Simulation summary

At the r2SCAN0 level, Ca3 O9 Si2 Zr1 [P2_1/c, no. 14] shows a static dielectric constant ε_0 of 10.7. In the lab, Ca3 O9 Si2 Zr1 (P21/c) shows a static permittivity of 10.6 (cuspidine, ceramic, microwave frequency).
At the BLYP level, YbAgGe (ytterbium silver germanide) [P-62m, no. 189] shows an a-axis lattice constant of 7.381 Å and a c-axis length of 4.322 Å. Measurements on it find a = 7.05, c = 4.14 Å (hexagonal ZrNiAl-type, 300 K, diffraction).
At the r2SCAN meta-GGA level, CdSiP2 [I-42d] shows a calculated VBM–CBM gap of 1.62 eV. Experimentally, CdSiP2 (I-42d) has a band gap of 2.1 eV (chalcopyrite, 77 K, pseudodirect).
At the optB88-vdW level, vacancy-ordered layered perovskite Cs3Bi2Br9 shows a V/N of 38.4 Å³/atom. In experiments on it, the volume is 38.79 Å³/atom (diffraction).
According to HSE06+D3, antifluorite Rb2O [Fm-3m, no. 225] has a formation energy from the elements of -1.07 eV per atom. In experiments on it, the formation enthalpy is -339 kJ/mol (298 K).
According to r2SCANh, hcp Y has a bulk modulus K of 43 GPa. As measured, it has a bulk modulus of 41.2 GPa (298 K).
According to r2SCANh, monoclinic TlGaSe2 (using the r2SCAN-rVV10 relaxed structure) has a calculated VBM–CBM gap of 2.00 eV. As measured, it has a band gap of 1.95 eV (monoclinic, indirect).
According to rev-vdW-DF2, B3 Cd4 Lu1 O10 [Cm, no. 8] has a formation energy from the elements of -2.13 eV per atom.
At the r2SCAN0 level, Cl1 O8 Pb2 Se2 V1 [P2_1, no. 4] shows a formation energy from the elements of -1.44 eV per atom.
At the r2SCAN meta-GGA level, full-Heusler Mn2VAl shows a local spin moment on Mn of 3.29 μB and a local spin moment on V of 2.02 μB. In experiments on Mn2VAl (Fm-3m), the ordered moment is 1.5 μB (for Mn, give or take 0.3, by neutron diffraction) and the ordered moment is 0.9 μB (for V, by neutron diffraction).
According to r2SCAN+rVV10, Cd2 O12 S3 Tl2 [P2_13, no. 198] has a V/N of 14.2 Å³/atom. As measured, it has a volume of 14.89 Å³/atom (295 K, diffraction).
According to optB88-vdW, CsCuZrS3 (cesium copper zirconium sulfide) [Cmcm, no. 63] has a V/N of 23.9 Å³/atom.
At the revPBE level, Co2FeSi [Fm-3m] shows an a-axis lattice constant of 5.660 Å. When it is measured, a = 5.64 Å (L2_1 Heusler, powder X-ray diffraction).
At the r2SCANh level, cubic perovskite SrTiO3 shows an elastic stiffness c33 of 364 GPa, an elastic stiffness c44 of 127 GPa and an elastic stiffness c66 of 127 GPa. In experiments on it, the C44 is 125 GPa (cubic perovskite, resonant ultrasound spectroscopy).
According to HSE06+D3, Cu1 O4 S1 [Pnma, no. 62] has a calculated VBM–CBM gap of 3.80 eV.
According to HSE06 hybrid DFT, BaSn2S5 (barium tin sulfide) [Pccn, no. 56] has a calculated minimum direct energy gap of 2.71 eV.
At the DFT (PBE) level, β-FeB shows a local spin moment on Fe of 1.20 μB. Experimentally, it has an ordered moment of 1.1 μB (for Fe, 4 K, magnetisation).
At the revPBE+D3 level, EuIn2As2 (europium indium arsenide) [P6_3/mmc, no. 194] shows a local spin moment on Eu of 6.79 μB.
At the G0W0 from r2SCAN, plus r2SCAN's shift by spin-orbit coupling level, monoclinic HfO2 (r2SCAN-optimized structure) shows a calculated minimum direct energy gap of 6.26 eV. As measured, HfO2 (P21/c) has a smallest direct gap of 5.61 eV (monoclinic, powder, 300 K, diffuse reflectance).
According to vdW-DF2, α-AgGaO2 [R-3m] has a modulus of elasticity in shear (isotropic) of 43.3 GPa, an isotropic Young's modulus of 116 GPa, an aggregate Poisson's ratio of 0.336, an elastic stiffness c11 of 192 GPa, an elastic stiffness c12 of 74.1 GPa and an elastic stiffness c13 of 52.9 GPa.
According to optB88-vdW, K3SmAs2S8 [C2/c] has a V/N of 27.3 Å³/atom. In the lab, K3SmAs2S8 (C2/c) shows a volume of 27.49 Å³/atom (220 K, diffraction).
At the HSE06 hybrid DFT level, willemite (Zn2SiO4) shows a calculated minimum direct energy gap of 4.76 eV. In experiments on it, the band gap is 5.4 eV (willemite).
At the r2SCAN+rVV10 level, paraelectric SbSI [Pnma, no. 62] shows an ε_∞ of 9.09. In the lab, SbSI (phase not stated) shows an electronic permittivity of 10 (along c, 295 K).
According to HSE06 hybrid DFT, hcp Tm (remark: perhaps far from converged in the k-mesh) has an elastic stiffness c33 of 101 GPa, an elastic stiffness c44 of 35.6 GPa and an elastic stiffness c66 of 31.9 GPa. Measurements on it find a C33 of 81.5 GPa (ultrasonic velocities at room temperature) and a C44 of 28.2 GPa (ultrasonic velocities at room temperature).
At the revPBE+D3 level, rock salt TiC shows an a-axis lattice constant of 4.270 Å. Experiment gives it a = 4.32 Å.
According to optB88-vdW, dimorphite (As4S3) has an elastic stiffness c33 of 14.5 GPa, an elastic stiffness c44 of 7.2 GPa and an elastic stiffness c66 of 7.0 GPa.
According to DFT (PBEsol), RbTbSe2 (rubidium terbium selenide) [R-3m, no. 166] has an a-axis lattice constant of 4.183 Å and a c-axis length of 23.581 Å. Measurements on it find a = 4.22, c = 23.631 Å (153 K, diffraction).
At the revTPSS level, RbPb2Cl5 (rubidium lead chloride) [P2_1/c, no. 14] shows an a-axis lattice constant of 9.053 Å, a length of lattice vector b of 8.018 Å, a c-axis length of 12.669 Å and a unit-cell angle β of 90.09 degrees.
According to HSE06 hybrid DFT, the Rh-V-Sn compound Rh2VSn [I4/mmm, no. 139] has an a-axis lattice constant of 4.188 Å and a c-axis length of 6.945 Å. Experimentally, Rh2VSn (I4/mmm) has a = 4.062, c = 7.291 Å (diffraction).
At the DD-RSH-CAM with spin-orbit coupling level, orthorhombic ZnGeN2 (r2SCAN-optimized structure) shows a calculated minimum direct energy gap of 3.75 eV. In the lab, it shows a band gap of 3.4 eV (photoluminescence).
At the vdW-DF2 level, ZrSnS3 (zirconium tin sulfide) [Pnma, no. 62] (remark: without LO-TO splitting) shows a top zone-centre optical mode of 308 1/cm. As measured, it has a highest zone-centre phonon of 331.5 cm⁻¹ (single crystal, 5 K, Raman).
At the RPBE level, tetragonal Mn2B [I4/mcm] shows a formation energy from the elements of -0.39 eV per atom. In the lab, it shows a formation enthalpy of -91.6 kJ/mol (tetragonal, 298 K).